First-principles data

## Nb3Al5 (space group Pmmm)
DFT (PBEsol) results
atomic volume: 16.0 Å³/atom

## fcc K
DFT (PBEsol) results
atomic volume: 61.2 Å³/atom
measured: K (Im-3m): volume 72.23 Å³/atom (78 K, diffraction)

## CoNi2TeO6 (space group R3)
DFT (PBE) results
atomic volume: 10.8 Å³/atom

## AlCu (space group Pm-3m)
optB86b-vdW results
atomic volume: 13.2 Å³/atom
measured: AlCu (C2/m): volume 14.03 Å³/atom (diffraction)

## CsFeGeO₄ (space group P6₃)
PBE+U results
atomic volume: 18.9 Å³/atom

## hexagonal La₂O₂S (space group P-3m1)
DFT (PBE) results
atomic volume: 19.9 Å³/atom
measured: volume 19.70 Å³/atom (diffraction)

## ordered Sn₀.₅Ge₀.₅ (space group I-4m2)
PBEsol+SOC results
atomic volume: 22.7 Å³/atom

## RuCo₂Ni₂Si₁₀ (space group R-3m), -1% biaxial strain in the (0001) plane
DFT (PBEsol) results
atomic volume: 12.9 Å³/atom